DFT results

[DFT-HSE06] Ag₁₂AuV₁₁F₇₂ (P2/m): calculated bandgap = 1.93 eV
[r²SCAN+U] K₂Os₂O₉ (P1̄): mass density = 4.92 g/cm3, decomposition energy (negative if stable) = -2 meV per atom
[HSE06+D3] WSeS (tungsten sulfoselenide) (P6₃mc): calculated bandgap = 1.19 eV; vs expt.: WSeS (P3m1): optical gap 1.9 eV (film, 1 layer, 0 K, photoluminescence)
[DFT-HSE06] Ca₄ScGaAl₂O₁₀ (P2₁/c): net magnetization = 0.00 Bohr magnetons per atom
[DFT-r2SCAN] Sr₅Ga₂Ge (I4/mcm), (001) slab: surface formation energy = 0.56 J/m²
[DFT-r2SCAN] stannite silver zinc tin sulfide, V(Zn) (q = 0) center: vacancy-induced change in total magnetic moment = 0.00 μ_B
[DFT-HSE06] Sr₂GeO₄ (strontium orthogermanate) (Fddd): calculated minimum direct energy gap = 5.35 eV
[HSE06+D3] Li4Cd2Si2TeSe7 (Pm): heat of formation = -0.90 eV/atom